First-principles data

When calcium hydride chloride(11-20) surface (space group No. 194) (film thickness 3.8 Å) is calculated with PBE, the surface energy is 0.34 J m-2.
We ran PBEsol on CsBrF(110) surface (space group No. 139) (film thickness 6.1 Å) and found that its average distance from each atom to its closest neighbor is 2.569 Å, its separation of the film's two opposite outermost atomic planes is 3.088 Å and its shortest interatomic distance is 2.420 Å.
We ran PBEsol on MgHg4S5(100) surface (space group No. 119) (film thickness 4.1 Å) and found that its VBM depth below vacuum is 5.64 eV.
We ran SevenNet-0 (machine-learned potential) on Ir substituting for Pd in Pd (space group Fm-3m) (1 in 27) and found that its energy of substitution is 0.50 eV.
We ran vdW-DF2 on La3ScGe3 (space group P-6m2) (remark: doubtful) and found that its density of electronic states g(E) within roughly 0.2 eV on either side of the Fermi level is 0.295 states/eV per atom.
When Ag2AlGaTe4 (space group No. 82) is calculated with LDA (remark: doubtful: it includes the strain energy of another functional's geometry), the ΔH_mix relative to AgGaTe2 (I-42d) and AgAlTe2 (I-42d) is 0.981 meV per atom.
When calcium acetylide-II(010) surface (space group No. 15) (film thickness 6.1 Å) is calculated with HSE06@PBE, the computed Eg (direct) is 3.217 eV.
We ran PBEsol on ZrMoSe2Te2 (space group No. 156) and found that its density of electronic states g(E) within roughly 0.4 eV on either side of the Fermi level is 0.453 states/eV per atom.
We ran LDA on Zn at the B position in gamma-lithium metaborate (Zn doping level: 25%) and found that its total spin moment ms of the cell is 1 μB and its largest atomic spin magnetic moment is 0.103 μB.
We ran PBEsol on L12 FeNi3 and found that its average volume per atom is 10.6 A^3/atom. In experiments on FeNi3 (Pm-3m), the volume is 11.14 Å³/atom (diffraction).
When the (100) surface of TaNi3 (space group Pmmn) (8.5 Å film) is calculated with optB88-vdW (remark: doubtful: it includes the strain energy of another functional's geometry), the surface energy is 2.50 J m-2.
When a 2D sheet of Sn3GeTe3SSe4 is calculated with PET-OMat-S (machine-learned potential), the formation energy per atom is -0.17 eV/atom.
We ran SevenNet-l3i5 (machine-learned potential) on TiTaAl4 (space group No. 38) and found that its bulk elastic modulus is 126 GPa.
We ran LDA on 2H beta-gallium(II) selenide and found that its average volume per atom is 23.8 A^3/atom. In the lab, it shows a volume of 24.13 Å³/atom (diffraction).
We ran PBE on Cd2SeTe(11-20) surface (space group No. 156) (film thickness 8.9 Å) and found that its computed Eg (direct) is 1.599 eV.
When fcc iron (space group No. 225) is calculated with EAM (force field), the average volume per atom is 11.7 A^3/atom. When it is measured, the volume is 11.58 Å³/atom (diffraction).
When schafarzikite-type zinc antimonite is calculated with HSE06, the computed widest DOS gap near the Fermi level EF is 3.816 eV and the computed E_gap (HOMO-LUMO) is 3.816 eV.
We ran PET-OMat-S+D3(BJ) (machine-learned potential) on Sc4AlInN6 (space group No. 65) and found that its average volume per atom is 11.1 A^3/atom.
When N at the O position in BaSrNb2O6 (space group No. 139) (1 out of 18) is calculated with PBEsol, the energy of substitution is 2.47 eV.
We ran PBEsol on MoSSe (space group No. 164) and found that its computed VBM–CBM gap is 0.51 eV. When MoSSe (P3m1) is measured, the optical gap is 1.78 eV (film, 1 layer, 0 K, photoluminescence of the neutral exciton).
When a neutral Cd monovacancy in CdMgS2 (space group No. 156) (36-atom supercell, referenced to the pure elements) is calculated with PBE+D3(BJ) (remark: doubtful: it includes the strain energy of another functional's geometry), the E_f is 4.43 eV.
When face-centered cubic ruthenium metal(111) surface (film thickness 13.2 Å) is calculated with r2SCAN, the density of electronic states g(E) within roughly 0.2 eV on either side of the Fermi level is 1.278 states/eV per atom.
When Sb substituting for Se (next to 2 Pt and 1 Zr) in a sheet of ZrPt2Se3Te3 (16.7% Sb) is calculated with PBEsol, the density of electronic states g(E) within roughly 0.4 eV on either side of the Fermi level is 0.234 states/eV per atom.
We ran PBEsol on a neutral Nb monovacancy (site 1 of 2) in CaZrNb2O8 (space group No. 5) (24-atom supercell, referenced to the pure elements) (remark: doubtful: it includes the strain energy of another functional's geometry) and found that its E_f is 16.09 eV.
We ran PBE on chalcopyrite ZGP(110) surface (film thickness 7.8 Å) and found that its surface energy is 0.73 J m-2.
We ran optB88-vdW on Hf2CN (space group No. 123) and found that its density of electronic states g(E) within roughly 0.4 eV on either side of the Fermi level is 0.227 states/eV per atom, its ω_max(Γ) of the simulation cell is 568.1 cm⁻¹ and its ΔH_mix relative to HfC (Fm-3m) and HfN (Fm-3m) is -64.05 meV per atom.
We ran PBEsol on Fe2PtNi (space group No. 47) and found that its average volume per atom is 12.2 A^3/atom.
When the (100) surface of Hf2N2O (space group C2/m) (4.4 Å film) is calculated with optB88-vdW (remark: doubtful: it includes the strain energy of another functional's geometry), the surface energy is 2.18 J m-2.
When Na3LiS4(11-20) surface (space group No. 187) (film thickness 6.5 Å) is calculated with vdW-DF, the E_vac − E_CBM is 2.74 eV.
We ran PBEsol on Sc2ZnPb (space group P4/mmm) and found that its density of electronic states g(E) within roughly 0.2 eV on either side of the Fermi level is 0.641 states/eV per atom and its Fermi velocity averaged over the Fermi surface is 3.144 10⁵ m/s.
We ran PBEsol on PtCuAl4 (space group No. 166) and found that its lowest ω_opt(Γ) (< 0 if imaginary) is 93.36 cm⁻¹.
We ran rev-vdW-DF2 on ScSbSe2Te (space group R3m) and found that its formation energy per atom is -0.94 eV/atom.